First-principles data

[r2SCAN] Mn2LaBa2O7 (I4/mmm): maximum spin magnetic moment on a single atom = 3.360 μ_B
[MS2] titanium(III) bromide, two-dimensional crystal, ε_biax = +1.5% in plane: maximum spin magnetic moment on a single atom = 0.902 μ_B
[LDA] MnZnSb2O7 (C2), -0.8% uniaxial strain along [010]: maximum spin magnetic moment on a single atom = 4.647 μ_B, strain energy Es = 0.092 meV per atom, σ_uniaxial (tensile > 0) = -0.252 GPa
[r2SCAN] beta-cesium trichlorochromate(II) (remark: not the ground state): maximum spin magnetic moment on a single atom = 3.470 μ_B [experiment: CsCrCl3 (phase not stated): ordered moment 3.2 μB (for Cr, neutron diffraction)]
[LDA] nickel(II) chromate (Cmcm), ε_biax = +0.8% in the (001) plane: maximum spin magnetic moment on a single atom = 1.022 μ_B, strain energy Es = 0.779 meV per atom, mean in-plane stress σ∥ (positive = tensile) = 1.823 GPa
[LDA] MnO2 (I41/amd) (remark: not the ground state): maximum spin magnetic moment on a single atom = 2.929 μ_B [experiment: MnO2 (P42/mnm): ordered moment 2.34 μB (for Mn)]
[PBEsol] AlRuLa2O6 (P4/mmm), P = 3 GPa (remark: doubtful): maximum spin magnetic moment on a single atom = 0.128 μ_B
[r2SCAN] VWSe4 (P-6m2): maximum spin magnetic moment on a single atom = 1.073 μ_B
[PBE] TiFe2BaO6 (R3): maximum spin magnetic moment on a single atom = 3.521 μ_B, hole effective mass (harmonic mean over directions) = 1.832 m_0
[HSEsol] VMoS3Te (P3m1): maximum spin magnetic moment on a single atom = 1.116 μ_B
[PBE+U] Mn7MgO12 (R-3): maximum spin magnetic moment on a single atom = 4.000 μ_B
[r2SCAN] MnCa2B2O6 (P2_1/c): maximum spin magnetic moment on a single atom = 4.540 μ_B
[PBE] TiNiNa2O4 (P2/m): maximum spin magnetic moment on a single atom = 1.552 μ_B
[PBE] Zn2EuCSe (P3m1): maximum spin magnetic moment on a single atom = 6.566 μ_B
[PBE+U] Mn2Sb2Ga2O9 (Pbam): maximum spin magnetic moment on a single atom = 3.840 μ_B
[PBEsol] NaFeP2S7 (C2): maximum spin magnetic moment on a single atom = 0.922 μ_B
[PBE+U] Ni2KRb2O4 (Cmcm): maximum spin magnetic moment on a single atom = 1.050 μ_B
[PBE] CuMg5O6 (C2/m): maximum spin magnetic moment on a single atom = 0.595 μ_B
[r2SCAN] Li5Sn2Mn5O12 (C2): maximum spin magnetic moment on a single atom = 4.510 μ_B
[r2SCAN] Cr5Na7O12 (C2/m): maximum spin magnetic moment on a single atom = 2.920 μ_B
[PBE] Sn7Ni2Ca6 (C2/m): maximum spin magnetic moment on a single atom = 0.000 μ_B
[HSE06] ordered MnS0.5Te0.5 (Pm): maximum spin magnetic moment on a single atom = 4.277 μ_B
[HSE06] AlMo4S8 (F-43m), P = 1.5 GPa: maximum spin magnetic moment on a single atom = 0.228 μ_B
[PBE+D3(BJ)] Mn5SbO12 (C2/m), ε_biax = +3.6% in the (001) plane: maximum spin magnetic moment on a single atom = 2.923 μ_B, mean in-plane stress σ∥ (positive = tensile) = 12.04 GPa
[r2SCAN] CrKP2O7 (C2), lattice fixed to that of KCrAs2O7: maximum spin magnetic moment on a single atom = 2.907 μ_B
[LDA] Ga2Ag2Ce (I4/mmm), lattice fixed to that of CeIr2Ga2: maximum spin magnetic moment on a single atom = 0.352 μ_B
[r2SCAN] Fe3Ba2O5 (P2/m): maximum spin magnetic moment on a single atom = 3.560 μ_B
[r2SCAN] Li2IrO3 (C2/m): maximum spin magnetic moment on a single atom = 0.576 μ_B [experiment: Li2IrO3 (Fddd): ordered moment 0.47 μB (for Ir, for a moment that rotates on an ellipse, at 5.6 K, by neutron diffraction, on a powder)]
[PBE] α-cobaltous sulfate, ε_biax = -2.4% in the (100) plane: maximum spin magnetic moment on a single atom = 2.498 μ_B, strain energy Es = 4.789 meV per atom, mean in-plane stress σ∥ (positive = tensile) = -2.704 GPa [experiment: unstrained CoSO4 (CrVO4 type, Cmcm): ordered moment 3.3 μB (for Co)]
[r2SCAN] CrAl5La3O14 (C2): maximum spin magnetic moment on a single atom = 2.060 μ_B
[LDA] MnMgTe2 (P-4m2), under uniaxial strain of -1.2% in the [001] direction: maximum spin magnetic moment on a single atom = 3.979 μ_B
[PBE+U] Fe2SO4 (P2_1/c): maximum spin magnetic moment on a single atom = 3.750 μ_B